Computed values

DFT (PBEsol) gives S1 Sn1 Zn1 [P2_1/m] a lowest optical phonon at the zone centre (negative if imaginary) of 57.16 cm⁻¹. MACE-MPA-0 (machine-learned potential) predicts that O9 Pb3 Sn2 Ta1 [P-3m1] has a lowest optical phonon at the zone centre (negative if imaginary) of -69.11 cm⁻¹. MACE-MPA-0 (machine-learned potential) predicts that In1 Ni3 Pd3 Sn1 [Pm] (+1% biaxial strain in the (010) plane) has an energy relative to the unstrained cell of 1.867 meV/atom and a mean in-plane stress, positive in tension of 1.957 GPa. PET-MAD-S 1.6 (machine-learned potential) gives Al1 Ir1 Rh1 Ti1 [I-4m2] a volume of 14.2 Å³/atom. optB86b-vdW gives C3 Cr1 Ti1 W1 [P-6m2] (P-6m2 order with 14% unlike pairs) (remark: doubtful: it includes the strain energy of another functional's geometry) an energy of formation of -0.15 eV/atom. rSCAN gives W3MoSi2 [Fmm2] a density of states within about 0.2 eV of the Fermi level of 0.585 states/eV per atom. MACE-MPA-0 (machine-learned potential) gives Fe3 Ga1 Mn2 S8 [R-3m] an energy of formation of -0.43 eV/atom. DFT (PBEsol) predicts that Ba1 O4 Sr1 [C2/m] (at 12 GPa) has a longest distance from Ba to its first shell of neighbours of 2.608 Å and a change in volume of -13.24 %. SevenNet-0+D3(BJ) (machine-learned potential) gives yttrium fluoroselenide [C2/m] a volume of 21.0 Å³/atom. As measured, YSeF (Pnma) has a volume of 21.28 Å³/atom (diffraction). DFT (r2SCAN) predicts that Ca1 In1 Sn1 [P6_3/mmc] has a lowest optical phonon at the zone centre (negative if imaginary) of -53.07 cm⁻¹. hybrid DFT (HSE06) predicts that Sn3HfO8 [C222] (on the lattice of Sn3GeO8) has a calculated smallest direct gap of 5.020 eV, a hole mass (harmonic mean over directions) of 1.863 m_e, a shear modulus (Hill average) of 45.25 GPa, a Young's modulus (Hill average) of 127.4 GPa, a Poisson's ratio (Hill average) of 0.408 and a longitudinal speed of sound in a polycrystal of 6.341 km/s. DFT-LDA gives Pt2 Se3 Ta1 Te3 [P3m1] a density of states within about 0.2 eV of the Fermi level of 0.468 states/eV per atom.